Within PBEsol, FMg<sub>2</sub>ScSe<sub>3</sub> (space group No. 187) (-3% biaxial strain in the (0001) plane) is found to have a computed VBM–CBM gap of 1.27 eV.

Within r2SCAN, TaMoCo6 (space group P4/mmm) (at 10 GPa) is found to have a computed VBM–CBM gap of 0.00 eV.

Within AM05, BrCs<sub>3</sub>I<sub>2</sub> (space group No. 12) (at 3 GPa) is found to have a computed VBM–CBM gap of 3.95 eV.

dicalcium nitride (space group No. 166) (at 1.5 GPa) was studied in LDA, where its computed VBM–CBM gap equals 0.00 eV.

GeO<sub>6</sub>Si<sub>2</sub> (space group No. 5) (-1.5% biaxial strain in the (100) plane) was studied in HSE06@PBE, where its computed VBM–CBM gap equals 6.32 eV.

Within HSE06@PBE, AlNbO<sub>6</sub>Pb<sub>2</sub> (space group No. 123) (+1% uniaxial strain along [110]) is found to have a computed VBM–CBM gap of 2.45 eV.

Within HSE06, TaNF (space group Cmmm) is found to have a computed VBM–CBM gap of 0.00 eV.

Within LDA, Ga<sub>2</sub>SSe (space group No. 156) is found to have a computed VBM–CBM gap of 0.75 eV.

Ge<sub>2</sub>Ni<sub>2</sub>Pt<sub>3</sub>Si<sub>3</sub> (space group No. 65) (at 8 GPa) was studied in PBE, where its computed VBM–CBM gap equals 0.00 eV.

rutile-type CaBr2 (space group P42/mnm) (+2% uniaxial strain along [110], other dimensions held) was studied in PBE, where its computed VBM–CBM gap equals 4.39 eV.

Within PBEsol, AlCoRuTa (space group No. 47) is found to have a computed VBM–CBM gap of 0.00 eV.

As measured, LaCl3 (P63/m) has a band gap of 7.0 eV. hexagonal LaCl3 (space group P63/m) was studied in PBE+D3(BJ), where its computed VBM–CBM gap equals 3.90 eV.